[r2SCAN+D3(BJ)] TaMoRu3Rh3 (space group P-6m2): formation energy = -0.30 eV per atom
[TASK] vacancy-ordered double perovskite Cs2PbCl6 (space group Fm-3m): calculated smallest direct gap = 2.127 eV
[PET-OMAD-S (machine-learned potential)] CsMg4As3 (space group P4/mmm): elastic constant C44 = 12.35 GPa, Poisson's ratio (Hill average) = 0.234, longitudinal speed of sound in a polycrystal = 3.836 km/s, transverse speed of sound in a polycrystal = 2.260 km/s, elastic Debye temperature = 251.0 K
[CHGNet 0.3.0 (machine-learned potential)] VS (space group Pnma), +1% biaxial strain in the (001) plane: lowest optical phonon at the zone centre (negative if imaginary) = 101.4 cm⁻¹
[r2SCAN meta-GGA] MgMoPt6 (space group P4/mmm): density of states within about 0.2 eV of the Fermi level = 0.643 states/eV per atom
[DFT (PBEsol)] Nb2WVC4 (space group Cm): calculated band gap = 0.00 eV
[r2SCAN meta-GGA] Ca3AlGaAs4 (space group C2): volume = 24.2 Å³ per atom
[DFT-LDA] K2SnCd2Te4 (space group C2/m): mean electron effective mass = 0.26 electron masses
[r2SCAN+D3(BJ)-ATM] CaAg4P2 (space group Cmmm), -0.8% biaxial strain in the (001) plane: calculated band gap = 0.00 eV
[DFT-LDA] CdPbTe2 (space group R-3m): formation energy = -0.29 eV per atom
[DFT (PBEsol)] Rb2GeSeTe (space group P21/m), on the lattice of K2GeSeTe (remark: without LO-TO splitting): highest zone-center phonon frequency = 263 cm⁻¹
[PBEsol on HSE06 bands+SOC] TiAuGa (space group F-43m): electron mobility at 300 K (mean over directions) = 212.3 cm²/(V s), electron mobility at 300 K (in the strained plane, on average) = 212.3 cm²/(V s), electron mobility at 300 K (normal to the strained plane) = 212.3 cm²/(V s), hole mobility at 300 K (mean over directions) = 34.32 cm²/(V s), hole mobility at 300 K (in the strained plane, on average) = 34.32 cm²/(V s), hole mobility at 300 K (normal to the strained plane) = 34.32 cm²/(V s)
[r2SCAN meta-GGA] CaSO2 (space group Aea2): mean distance from S to its nearest neighbour = 1.603 Å
[DFT (PBEsol)] RbNiAsF6 (space group P3) (remark: without LO-TO splitting): highest zone-center phonon frequency = 477 cm⁻¹
[DFT (PBEsol)] CaNi4O8 (space group R-3m), biaxially strained by +1% in the (0001) plane: density of states within about 0.4 eV of the Fermi level = 0.593 states/eV per atom, spin polarisation near the Fermi level = 29.90 %, largest spin moment on one atom = 1.289 μB, energy relative to the unstrained cell = 1.978 meV/atom, mean in-plane stress, positive in tension = 2.872 GPa
[AM05] ScAuTe2 (space group R3m): calculated band gap = 0.00 eV
[r2SCAN meta-GGA] SrZnNBr (space group R-3m): volume = 18.9 Å³ per atom
[DFT-LDA] CsKPdC2 (space group P3m1): mean electron effective mass = 0.50 electron masses
[GAM] LaPd5Sn2 (space group I4/mmm): formation energy = -0.65 eV per atom
[DFT (PBEsol)] ScInSe2O6F2 (space group Pm): volume = 14.6 Å³ per atom
[DFT (PBEsol)] FeB-type TiSi (space group Pnma), biaxially strained by +0.8% in the (100) plane: volume = 14.6 Å³ per atom
[SevenNet-0 (machine-learned potential)] NiGe2 (space group Fm-3m): longitudinal speed of sound in a polycrystal = 4.160 km/s, transverse speed of sound in a polycrystal = 1.556 km/s, elastic Debye temperature = 209.4 K
[OFR2] Ra2MgF6 (space group I4/mmm): mean electron effective mass = 0.41 electron masses
[PET-OMat-S (machine-learned potential)] 1T-PdSe2 (space group P-3m1), +1.5% shear strain between [0001] and [1-100] (remark: without LO-TO splitting): highest zone-center phonon frequency = 238 cm⁻¹ [experiment: unstrained PdSe2 (orthorhombic puckered pentagonal layered, Pbca): highest zone-centre phonon = 271.5 cm⁻¹ (300 K, Raman)]